1. A-La2O3: vdW-DF-cx atomic volume 16.1 Å³/atom [lab value: La2O3 (Ia-3): volume 18.62 Å³/atom (diffraction)]
2. YNbO4 (space group I41/amd, No. 141), in the YVO4 lattice: PBEsol (remark: without LO-TO splitting) maximum zone-center phonon frequency (no LO-TO splitting) 974 1/cm [lab value: unstrained YNbO4 (M fergusonite (monoclinic), C2/c): highest zone-centre phonon 815 cm⁻¹ (powder, Raman-active modes only, Raman spectroscopy)]
3. GeSb4Se7 (space group P-3m1, No. 164): optPBE-vdW bulk elastic modulus 31 GPa
4. Zr4CuAg (space group P4/mmm, No. 123): PBEsol lowest ω_opt(Γ) (< 0 if imaginary) 79.76 1/cm